PBE gives AlSnO2N (Cc, No. 9) an energy of formation of -1.47 eV per atom.
PBEsol with spin-orbit coupling in second variation predicts that Mn2Ir4ZnGa (R-3m, No. 166) has an anisotropy constant K in PBEsol of 18.46 MJ/m³, an anisotropy energy per magnetic atom in PBEsol of 6.329 meV and an orbital moment of the most magnetic atom in PBEsol of 0.099 μB.
HSEsol gives 2H-cadmium(II) iodide a volume of 36.4 Å³ per atom. Measurements on CdI2 (P3m1) find a volume of 35.45 Å³/atom (diffraction).
HSE06 predicts that lead hafnate (Imma, No. 74) has an energy of formation of -2.56 eV per atom.
PBE gives Nb6RhAu (Pm-3, No. 200) an energy of formation of -0.20 eV per atom.
HSE06 predicts that TaSeBr (C2/m, No. 12) has a theoretical least direct gap of 0.90 eV.
r2SCAN+rVV10 predicts that Ba2CrSbO6 (Fm-3m, No. 225) has a theoretical least direct gap of 1.25 eV.
r2SCAN gives GdCu2Ge2 (I4/mmm, No. 139) a net moment of 0.00 μB per atom.
r2SCAN+rVV10 predicts that Ta3Ni2Te4 (P2/m, No. 10) has an energy of formation of -0.30 eV per atom.
r2SCAN+U predicts that ZnNi2Co2O8 (Imm2, No. 44) has an energy of formation of -1.09 eV per atom.
LAK predicts that Na2Li2SrP2 (R-3m, No. 166) has an energy of formation of -0.80 eV per atom.
r2SCAN gives K3Ag2Cu2O8 (P-1) a density of 4.12 g/cm³, an energy above competing phases of 60 meV/atom, a cohesive energy of 3.38 eV/atom and a states at Fermi level of 0.40 per eV per atom.